Simulation summary

[r2SCAN] FeSi2 (Cmcm): cell volume per atom = 12.4 A^3/atom; vs expt.: FeSi2 (P4/mmm): volume 12.88 Å³/atom (diffraction)
[r2SCAN] CeNH (F-43m): formation energy per atom = -1.20 eV/atom
[r2SCAN] SrTi(BO3)2 (P-31c): crystal density = 3.71 g/cm^3, decomposition energy ΔEd (compound minus competing phases) = 12 meV per atom, E_coh = 6.63 eV/atom
[r2SCAN] Nb2Pd3Be12Ga2 (R-3m): cell volume per atom = 11.2 A^3/atom
[r2SCAN+rVV10] ZrCl3 (P-62m): net magnetic moment μ = 0.00 Bohr magnetons per atom
[r2SCAN+U] Na2Ni2TiO5 (Pm): cell volume per atom = 10.3 A^3/atom
[r2SCAN] ordered In0.5Al0.5S (I4/mcm): formation energy per atom = -1.01 eV/atom
[PBEsol+DMFT at 600 K with a fixed double counting] ThMnC2 (Amm2), double counting: fixed, kelvin: 600: relative DMFT spectral weight of the magnetic ions at the poorer gap edge (taken as 0 for no gap or a gap set by a wide band) = 0.0 %
[r2SCAN+rVV10] EuHO (P4/nmm): cell volume per atom = 14.2 A^3/atom
[r2SCAN] Ca2Rh2Be (C2/c): crystal density = 5.21 g/cm^3, E_coh = 4.20 eV/atom, electronic density of states at the Fermi level N(EF) = 0.38 per eV per atom
[r2SCAN] CoFe2Se4 (Cmcm): cell volume per atom = 23.8 A^3/atom
[r2SCAN+U] Li2V(PO4)F2 (P1): formation energy per atom = -2.79 eV/atom
[r2SCAN] MnIBr (Pmn21): crystal density = 4.83 g/cm^3, decomposition energy ΔEd (compound minus competing phases) = 65 meV per atom, E_coh = 2.91 eV/atom
[r2SCAN] LaWRu4Ge3 (P4/mmm): bulk modulus B0 = 172 GPa
[r2SCAN] Gd6InSn (Fm-3m): calculated bandgap energy = 0.00 eV
[PBE] FeTaO4 (I41md): cell volume per atom = 11.3 A^3/atom